| formula | symmetry | case | functional | result | lab value |
|---|---|---|---|---|---|
| moissanite-6H (SiC) | - | - | GGA-PBEsol | formation energy -0.27 eV atom⁻¹ | formation enthalpy -65.2 kJ/mol, or -0.338 eV/atom (6H, 298 K) |
| PbHgBr4 | - | sheet, on the lattice of CdHgBr4 | GGA-PBEsol | valence band maximum below the vacuum level 6.50 eV | - |
| beta-Cr2N | P-31m | - | GGA-PBEsol | calculated density 6.990 g/cc; mean nearest-neighbour distance 1.901 angstrom; a-axis lattice constant 4.717 angstrom; c lattice constant 4.363 angstrom; average Cr-site bond length (3 nearest neighbors) 1.912 angstrom | density 6.51 g/cm³ (hexagonal, theoretical), a = 4.795, c = 4.469 Å (hexagonal) |
| Bi₂STe₂ | R3m | at 3 GPa | r²SCAN | calculated minimum direct band gap 0.711 eV | Bi2STe2 (R-3m) at ambient pressure: band gap 0.22 eV (polycrystal, from the Seebeck coefficient against temperature) |